B2 NiAl (#221) was studied in DFT (r2SCAN), where its elastic constant C33 equals 234 GPa, its elastic constant C44 equals 134 GPa and its elastic constant C66 equals 134 GPa. In the lab, it shows a C44 of 112 GPa (B2, single crystal, 298 K).
Within B3LYP, cubic CdS (#216) is found to have an elastic constant C33 of 68.3 GPa, an elastic constant C44 of 28.0 GPa and an elastic constant C66 of 28.0 GPa.
Within DFT (LDA), BN (#216) is found to have an elastic constant C33 of 824 GPa, an elastic constant C44 of 476 GPa and an elastic constant C66 of 476 GPa. When it is measured, the C44 is 480 GPa.
euclase (BeAlSiO4(OH)) was studied in PBE0, where its elastic constant C33 equals 324 GPa, its elastic constant C44 equals 108 GPa and its elastic constant C66 equals 83.0 GPa.
Within MS2, mullite-type Bi2Ga4O9 is found to have an elastic constant C33 of 208 GPa, an elastic constant C44 of 63.7 GPa and an elastic constant C66 of 70.4 GPa.
dolomite CaMg(CO3)2 (R-3) was studied in vdW-DF-cx, where its elastic constant C33 equals 108 GPa, its elastic constant C44 equals 41.2 GPa and its elastic constant C66 equals 66.9 GPa. In the lab, it shows a C33 of 113 GPa (dolomite, 298 K) and a C44 of 39.1 GPa (Brillouin scattering).
filled skutterudite CeFe4P12 (#204) was studied in vdW-DF2, where its elastic constant C33 equals 264 GPa, its elastic constant C44 equals 104 GPa and its elastic constant C66 equals 104 GPa.
Within r²SCANh, thiospinel ZnCr2S4 is found to have an elastic constant C33 of 148 GPa, an elastic constant C44 of 58.1 GPa and an elastic constant C66 of 58.1 GPa.
Within r²SCAN+D3, cubic Hf3N4 (#220) is found to have an elastic constant C33 of 431 GPa, an elastic constant C44 of 118 GPa and an elastic constant C66 of 118 GPa.
Within rVV10, spinel-type K2Zn(CN)4 is found to have an elastic constant C33 of 28.1 GPa, an elastic constant C44 of 2.7 GPa and an elastic constant C66 of 2.7 GPa.
CaCu5-type LaNi5 (#191) was studied in PBE+D3, where its elastic constant C33 equals 286 GPa, its elastic constant C44 equals 69.5 GPa and its elastic constant C66 equals 54.2 GPa. In the lab, it shows a C33 of 230 GPa (hexagonal) and a C44 of 59.9 GPa (hexagonal).
Within MS2, B1 RbBr is found to have an elastic constant C33 of 33.2 GPa, an elastic constant C44 of 4.1 GPa and an elastic constant C66 of 4.1 GPa. Measurements on it find a C44 of 3.8 GPa (cubic, single crystal, 300 K).
Within LAK, B4 ZnO is found to have an elastic constant C33 of 241 GPa, an elastic constant C44 of 40.4 GPa and an elastic constant C66 of 42.1 GPa. Experiment gives it a C33 of 218 GPa (zincite, single crystal, 298 K), a C44 of 42.47 GPa (single crystal, 300 K) and a C66 of 44.3 GPa (hexagonal, class 6mm).
1T-VSe2 (P-3m1) was studied in rVV10, where its elastic constant C33 equals 46.8 GPa, its elastic constant C44 equals 13.9 GPa and its elastic constant C66 equals 42.6 GPa.
Within r²SCAN0, Mn3O4 (I41/amd) is found to have an elastic constant C33 of 184 GPa, an elastic constant C44 of 61.1 GPa and an elastic constant C66 of 27.3 GPa.
Within B3LYP, siderite (FeCO3) (#167) is found to have an elastic constant C33 of 136 GPa, an elastic constant C44 of 32.4 GPa and an elastic constant C66 of 43.0 GPa. Experimentally, it has a C33 of 125 GPa (by Brillouin spectroscopy), a C44 of 41 GPa (by Brillouin spectroscopy) and a C66 of 59 GPa (give or take 3, by Brillouin spectroscopy).
ZnAl2O4 spinel (Fd-3m) was studied in rVV10, where its elastic constant C33 equals 274 GPa, its elastic constant C44 equals 136 GPa and its elastic constant C66 equals 136 GPa. Experimentally, it has a C44 of 139 GPa (spinel, single crystal, 298 K, Brillouin scattering).
AlB2-type CrB2 (#191) was studied in optB86b-vdW, where its elastic constant C33 equals 442 GPa, its elastic constant C44 equals 153 GPa and its elastic constant C66 equals 236 GPa. In the lab, it shows a C33 of 343.3 GPa (single crystal, 300 K, rectangular parallelepiped resonance), a C44 of 143.1 GPa (single crystal, 300 K, rectangular parallelepiped resonance) and a C66 of 233.2 GPa (single crystal, 300 K, rectangular parallelepiped resonance).
ZrW2O8 (P213) was studied in revPBE, where its elastic constant C33 equals 127 GPa, its elastic constant C44 equals 28.0 GPa and its elastic constant C66 equals 28.0 GPa. As measured, ZrW2O8 (P213) has a C44 of 26.2 GPa (alpha, cubic, single crystal, 300 K, pulse-echo ultrasound).
CeB6 (#221) was studied in vdW-DF-cx, where its elastic constant C33 equals 488 GPa, its elastic constant C44 equals 74.3 GPa and its elastic constant C66 equals 74.3 GPa. In the lab, CeB6 (Pm-3m) shows a C44 of 81 GPa (experiment of Lüthi et al. 1984).
ReO3-type ScF3 was studied in r²SCAN+D3, where its elastic constant C33 equals 262 GPa, its elastic constant C44 equals 18.7 GPa and its elastic constant C66 equals 18.7 GPa.
Within r²SCANh, h-LuMnO3 (#185) is found to have an elastic constant C33 of 371 GPa, an elastic constant C44 of 110 GPa and an elastic constant C66 of 60.1 GPa.
CaPtO3 (#63) was studied in DFT (PBEsol), where its elastic constant C33 equals 324 GPa, its elastic constant C44 equals 66.7 GPa and its elastic constant C66 equals 85.5 GPa.
Within vdW-DF2, titanite-type CaSi2O5 is found to have an elastic constant C33 of 329 GPa, an elastic constant C44 of 25.7 GPa and an elastic constant C66 of 83.0 GPa.
Within BEEF-vdW, TaV2 Laves phase (#227) is found to have an elastic constant C33 of 260 GPa, an elastic constant C44 of 31.6 GPa and an elastic constant C66 of 31.6 GPa.
PbFeO(BO3) (#62) was studied in r²SCAN+rVV10, where its elastic constant C33 equals 136 GPa, its elastic constant C44 equals 73.5 GPa and its elastic constant C66 equals 44.0 GPa.
Within vdW-DF3-opt2, filled skutterudite PrFe4P12 is found to have an elastic constant C33 of 333 GPa, an elastic constant C44 of 116 GPa and an elastic constant C66 of 116 GPa.
cubic Sc2O3 (Ia-3) was studied in vdW-DF2, where its elastic constant C33 equals 256 GPa, its elastic constant C44 equals 82.8 GPa and its elastic constant C66 equals 82.8 GPa.
diamond cubic Si was studied in optB88-vdW, where its elastic constant C33 equals 153 GPa, its elastic constant C44 equals 76.3 GPa and its elastic constant C66 equals 76.3 GPa. Experimentally, Si (Fd-3m) has a C33 of 166.1 GPa (single crystal, sample axes, axes 1 and 2 not cube axes, laser ultrasonics group velocity) and a C44 of 80 GPa (cubic).
α-Mn2SiO4 was studied in r²SCAN0, where its elastic constant C33 equals 270 GPa, its elastic constant C44 equals 58.4 GPa and its elastic constant C66 equals 47.3 GPa.
rock-salt ZrN (Fm-3m) was studied in DFT (PBE), where its elastic constant C33 equals 530 GPa, its elastic constant C44 equals 117 GPa and its elastic constant C66 equals 117 GPa. In experiments on ZrN (Fm-3m), the C44 is 138 GPa (295 K, neutron scattering).
gamma-Ge3N4 (#227) was studied in optB86b-vdW, where its elastic constant C33 equals 362 GPa, its elastic constant C44 equals 219 GPa and its elastic constant C66 equals 219 GPa.